First-principles data

Ni6FeSb [No. 65] by HSE06 -> calculated E_gap 0.00 eV
Cd2Zn3Al [No. 166] by N12 -> calculated E_gap 0.00 eV
MgAlGaO4 [No. 74] by mBJ -> calculated E_gap 5.58 eV
Bi4Te3O4 [No. 38] by LAK -> calculated E_gap 0.00 eV
CoPd3 [No. 123], -2% biaxial strain in the (001) plane by r²SCAN -> calculated E_gap 0.00 eV
Ge2CN4 [No. 41], on the lattice of Si2CN4 by RS-DDH -> calculated E_gap 6.18 eV
CsRbGeBr4 [No. 107] by GW (G0W0@r2SCAN) -> calculated E_gap 2.27 eV
ScGe2SbSe5 [No. 8] by WC -> calculated E_gap 0.74 eV
3R-molybdenum(IV) telluride, -1.5% biaxial strain in the (0001) plane by r2SCAN+rVV10 -> calculated E_gap 1.01 eV [experiment: unstrained MoTe2 (phase not stated): band gap 1.0 eV (approximate)]
CuSi2 [Fm-3m] by AM05 -> calculated E_gap 0.00 eV
KNa2Sc3Se6 [No. 8] by HSE06 -> calculated E_gap 2.30 eV
ordered HgS0.4Se0.2Te0.4 [No. 12] by PBEsol -> calculated E_gap 0.00 eV
Cs2KInBr4 [P2/m], at 3 GPa by HISS -> calculated E_gap 3.68 eV
IrNi [No. 123], on the lattice of IrRh by PBEsol -> calculated E_gap 0.00 eV
InGa4N2As3 [No. 160], at 3 GPa by r²SCAN -> calculated E_gap 0.00 eV
NaLi2LaBi2 [P-3m1] by HSE06 -> calculated E_gap 0.48 eV
ordered In0.6Al0.4P0.4Sb0.6 [No. 160], +1.5% uniaxial strain along [1-100] by HSE06 -> calculated E_gap 0.00 eV
BaSeSO6 [No. 146], +0.8% biaxial strain in the (0001) plane by rVV10 -> calculated E_gap 3.06 eV
Li2BaSrAs2 [P-3m1], on the lattice of Li2BaSrP2 by PBEsol -> calculated E_gap 0.71 eV
ordered ZrS0.5Se0.5Te [No. 156] by TM -> calculated E_gap 0.00 eV
potassium chloropalladite (K2PdCl4) [No. 123] by TPSS -> calculated E_gap 1.51 eV [experiment: optical gap 1.83 eV (single crystal, 8 K, optical absorption)]
Nb5W3 [No. 123] by PBEsol -> calculated E_gap 0.00 eV
hafnium trialuminide (HfAl3) [No. 221], at 12 GPa by HISS -> calculated E_gap 0.00 eV [experiment: HfAl3 (I4/mmm) at ambient pressure: band gap 0 eV (metallic, no gap)]
yttrium orthoniobate (YNbO4) [No. 13], at 7.5 GPa by CAM-B3LYP -> calculated E_gap 8.25 eV [experiment: YNbO4 (monoclinic fergusonite, C2/c) at ambient pressure: band gap 4.55 eV (powder, UV-vis diffuse reflectance)]